{"formula": "L12 TiRh3", "xc": "DFT (PBEsol)", "formation energy [eV/atom]": -0.6}
{"formula": "ordered Ga0.75Al0.25N", "sg": "Pm", "case": "biaxially strained by -1.5% in the (001) plane", "xc": "DFT (PBE)", "longest distance from Al to its first shell of neighbours [Å]": 1.904, "strain normal to the (001) plane [%]": 0.924}
{"formula": "RbNiCl3", "sg": "P63/mmc", "case": "-2.25% biaxial strain in the (0001) plane, other dimensions held", "xc": "r2SCAN meta-GGA", "remark": "without LO-TO splitting", "highest zone-center phonon [cm-1]": 299}
{"formula": "Ag2Co2AlGaO6", "sg": "Pmm2", "xc": "DFT (PBEsol)", "remark": "not the ground state", "density of states within about 0.4 eV of the Fermi level [states/eV per atom]": 0.427, "spin polarisation near the Fermi level [%]": -89.29, "largest spin moment on one atom [μB]": 2.536}
{"formula": "TiTa2C3", "sg": "P-3m1", "xc": "r2SCAN meta-GGA", "density [g/cm³]": 11.37, "mean distance to the nearest neighbour [Å]": 2.209, "lattice constant a [Å]": 3.135, "lattice constant c [Å]": 7.649, "mean distance from the Ti site to its 6 nearest neighbours [Å]": 2.201}
{"formula": "rock salt silver monochloride", "sg": "Fm-3m", "case": "biaxially strained by -3% in the (110) plane", "measured": "unstrained AgCl (Fm-3m): volume = 21.33 Å³/atom (diffraction)", "xc": "RPBE", "volume [Å³/atom]": 24}
{"formula": "TiNbGe4", "sg": "F222", "case": "at 20 GPa", "xc": "r2SCAN meta-GGA", "lattice constant a [Å]": 4.819, "lattice constant b [Å]": 8.273, "lattice constant c [Å]": 8.587, "density [g/cm³]": 8.368, "mean distance to the nearest neighbour [Å]": 2.547, "shortest distance from Ti to its first shell of neighbours [Å]": 2.561}
{"formula": "CsPbSnI5", "sg": "Fmmm", "xc": "r2SCAN meta-GGA", "remark": "doubtful: it includes the strain energy of another functional's geometry", "formation energy [eV/atom]": -1.1}
{"formula": "CoNiSi2", "sg": "Pmn21", "case": "biaxially strained by -1% in the (001) plane", "xc": "GFN1-xTB (tight binding)", "energy relative to the unstrained cell [meV/atom]": 1.393, "mean in-plane stress, positive in tension [GPa]": -2.100}
{"formula": "Zn5S4Te", "sg": "I-4m2", "case": "-4.5% biaxial strain in the (001) plane", "xc": "SevenNet-l3i5 (machine-learned potential)", "energy relative to the unstrained cell [meV/atom]": 20.88, "mean in-plane stress, positive in tension [GPa]": -3.522}
{"formula": "Pd3Co3GeSi2", "sg": "P-6", "case": "AFM stacking of FM (0001) layers", "xc": "DFT (PBE)", "lattice constant a [Å]": 6.103, "lattice constant c [Å]": 3.640, "density [g/cm³]": 8.838, "mean distance to the nearest neighbour [Å]": 2.383}
{"formula": "La2InAl2Sb", "sg": "Imm2", "xc": "DFT (PBE)", "volume [Å³/atom]": 27}
{"formula": "cubic CaTiO3", "sg": "Pm-3m", "xc": "DFT (PBEsol)", "remark": "doubtful", "hole mass (harmonic mean over directions) [m_e]": 1.120}
{"formula": "diamond cubic elemental silicon", "sg": "Fd-3m", "case": "at 1.5 GPa", "measured": "Si (Fd-3m) at ambient pressure: volume = 20.02 Å³/atom (298 K, diffraction)", "xc": "PET-OMAD-S (machine-learned potential)", "volume [Å³/atom]": 20}
{"formula": "Pb2Si4C3Ge3", "sg": "P3m1", "case": "at 1.5 GPa", "xc": "rev-vdW-DF2", "volume [Å³/atom]": 18}
{"formula": "HfZrV2S8", "sg": "P2/m", "xc": "PBE+D3(BJ)", "formation energy [eV/atom]": -1.2}
{"formula": "ordered Sc0.8In0.2N", "sg": "R-3m", "case": "biaxially strained by +1.6% in the (0001) plane", "xc": "SevenNet-0 (machine-learned potential)", "energy relative to the unstrained cell [meV/atom]": 6.721, "mean in-plane stress, positive in tension [GPa]": 5.709}
{"formula": "BaYCr3O7", "sg": "Cmm2", "xc": "PBE+U", "magnetic moment [μB/atom]": 0.8}
{"formula": "InGa2As3", "sg": "P3m1", "case": "+1.6% biaxial strain in the (10-10) plane", "xc": "GFN1-xTB (tight binding)", "remark": "without LO-TO splitting", "highest zone-center phonon [cm-1]": 235}
{"formula": "ordered InSe0.75S0.25", "sg": "R3m", "case": "at 1 GPa", "xc": "r²SCAN+D3(BJ)", "calculated band gap [eV]": 0.7}
{"formula": "NiCo2SiGe", "sg": "P-6m2", "case": "+3% biaxial strain in the (0001) plane", "xc": "SevenNet-l3i5 (machine-learned potential)", "energy relative to the unstrained cell [meV/atom]": 19.95, "mean in-plane stress, positive in tension [GPa]": 8.581}
{"formula": "FePt2Li", "sg": "P4/mmm", "xc": "DFT (PBE)", "remark": "not the ground state", "magnetic moment [μB/atom]": 1.0}
{"formula": "InAl2GaO6", "sg": "R3", "xc": "DFT (PBE)", "static dielectric constant": 14}
{"formula": "TiPS3", "sg": "R-3", "case": "biaxially strained by +2% in the (0001) plane", "xc": "DFT-LDA", "magnetic moment [μB/atom]": 0.1}